Calculated properties

Fe-Co-Ni compound Fe2CoNi in I-4m2; DFT-PBE; volume: 11.4 Å3/atom
6R-lead iodide; revPBE+D3(BJ); volume: 41.3 Å3/atom; vs lab value: volume 41.84 Å³/atom (diffraction)
Nb2Br5Cl3 in Cm; r2SCAN+D3(BJ)-ATM; volume: 27.8 Å3/atom
MgCd2Se2S in P21; DFT (r2SCAN); volume: 26.7 Å3/atom
hafnium zirconium titanium oxide (HfZrTi2O8) in Pm; PET-OMAD-S (machine-learned potential); volume: 18.4 Å3/atom
GeSc2SeTe3 in Imm2; PET-OMAD-S (machine-learned potential); volume: 26.6 Å3/atom
cubic rubidium manganese fluoride; PET-OMat-S+D3(BJ) (machine-learned potential) (remark: not the ground state); volume: 15.7 Å3/atom
strontium calcium molybdenum oxide (SrCaMo2O8) in I-4; DFT-PBE; volume: 14.3 Å3/atom
indium gallium aluminum antimonide (In2GaAlSb4) in Cm; DFT-PBE; volume: 33.3 Å3/atom
La2B4O8BrCl in P1; PBEsol+D3; volume: 13.2 Å3/atom
Pt8GeSi3 in Pm; DFT-PBE; volume: 15.2 Å3/atom
potassium sodium chloride (K4NaCl5) in I4/m; MACE-MPA-0 (machine-learned potential); volume: 30.9 Å3/atom